Cu4ZnFeGe2S8 (space group Amm2) by DFT-r2SCAN → volume 18.5 Å³ per atom
orthorhombic Sn2GeRuS4 (space group Cmc2_1, orthorhombic) by DFT-r2SCAN → bulk modulus 42 GPa
monoclinic As2Se3 (space group C2/m, monoclinic) by HSE06+D3 → volume 22.3 Å³ per atom; vs measured: volume 23.13 Å³/atom (diffraction)
Y2Mg2Ru (space group I4/mmm) by r2SCAN with the coupling to phonons → Sommerfeld coefficient γ in r2SCAN 6.61 mJ/(mol K²)
rhombohedral TaTiPbKO6 (space group R3m, rhombohedral) by DFT-r2SCAN → magnetic moment 0.00 μB per atom
tetragonal Be2Pt2K (space group I4/mmm, tetragonal), (001) surface by DFT-r2SCAN → surface energy 0.40 J/m²
cubic Ni2ScGe (space group Fm-3m, cubic) by linear response in r2SCAN → electron-phonon coupling λ 1.21
hexagonal Mg2CaP2 (space group P6_3/mmc, hexagonal) by DFT-r2SCAN → volume 21.8 Å³ per atom
monoclinic SnAlAuTe4 (space group C2, monoclinic) by HSE06+D3 → calculated band gap 0.63 eV
chalcopyrite BeGeP2 by an optimally tuned hybrid (PBE-based) → tuned share of exact exchange at short range 21.5 %, spread of the Wannier function that it's tuned on 1.77 Å²
CaGdTiMoO6 (space group P21) by r2SCAN+U, with HSE06's ε∞ → highest vibration at Γ, with the longitudinal shift 736 cm⁻¹, largest principal refractive index 2.50
MgNb2O6 (space group Pbcn), (311) surface by DFT-r2SCAN → surface energy 1.09 J/m²
W2Si3O12 (space group P321) by DFT-r2SCAN → calculated least direct gap 2.14 eV
monoclinic Ge3TeSe2 (space group C2/m, monoclinic) by r2SCAN+rVV10 → lowest optical vibration at Γ 62 cm⁻¹, highest vibration at Γ, without the longitudinal shift 243 cm⁻¹
monoclinic Ge3As2Te6 (space group Cm, monoclinic) by HSE06 with spin-orbit coupling → overall share of the conduction edge's spins on one axis in HSE06 81 %, valley splitting of the valence edge in HSE06 82 meV, excess of the least direct gap over the band gap with spin-orbit coupling in HSE06 0.26 eV
tetragonal GaSbO4 (space group I4_1md, tetragonal) by DFT-r2SCAN → bulk modulus 214 GPa